Calculated properties

formula  space group  method  result  observed
tetragonal YOF  P4/nmm, tetragonal  PBEsol  density 5.995 g/cm^3; average nearest-neighbor distance 2.268 Å; lattice constant a 3.378 Å; c-axis lattice parameter 6.015 Å; mean distance between the yttrium site and the 9 closest atoms 2.376 Å  YOF (phase not stated): density = 5.18 g/cm³
tetragonal Ti2IrB2  P4/mbm, tetragonal  r2SCAN  density 9.284 g/cm^3; average nearest-neighbor distance 2.145 Å; lattice constant a 5.720 Å; c-axis lattice parameter 3.385 Å; mean distance between the iridium site and the 12 closest atoms 2.573 Å  -
trigonal HfW3C2As2  P3m1, trigonal  r2SCAN  density 13.39 g/cm^3; average nearest-neighbor distance 2.297 Å; lattice constant a 3.329 Å; c-axis lattice parameter 11.68 Å; mean distance between the tungsten site and the 3 closest atoms 2.170 Å  -
tetragonal BaEu3Zn2  P4mm, tetragonal  PBEsol  density 6.409 g/cm^3; average nearest-neighbor distance 3.187 Å; lattice constant a 3.788 Å; c-axis lattice parameter 13.07 Å; first-shell ⟨d⟩ at the Eu site 3.466 Å  -
CdZn3STe3  Amm2  r2SCAN  density 5.420 g/cm^3; average nearest-neighbor distance 2.519 Å; lattice constant a 4.294 Å; unit-cell parameter b 8.521 Å; c-axis lattice parameter 12.11 Å; Zn–neighbour distance averaged over the 4 closest atoms 2.595 Å  -
cubic ordered Mg0.5Zn0.5Y  Fm-3m, cubic  PBEsol  density 4.648 g/cm^3; average nearest-neighbor distance 3.143 Å; lattice constant a 7.258 Å; mean distance between the yttrium site and the 8 closest atoms 3.143 Å  -
orthorhombic Mo2Ru2CN  Imm2, orthorhombic  r2SCAN  density 9.798 g/cm^3; average nearest-neighbor distance 2.051 Å; lattice constant a 4.003 Å; unit-cell parameter b 4.163 Å; c-axis lattice parameter 8.544 Å; mean distance between the molybdenum site and the 3 closest atoms 2.097 Å  -
rhombohedral LiRuF6  R-3, rhombohedral  HSE06  density 3.349 g/cm^3; average nearest-neighbor distance 1.877 Å; lattice constant a 5.316 Å; c-axis lattice parameter 13.49 Å; mean distance between the ruthenium site and the 6 closest atoms 1.853 Å  a = 5.074, c = 13.524 Å (299 K, synchrotron powder XRD)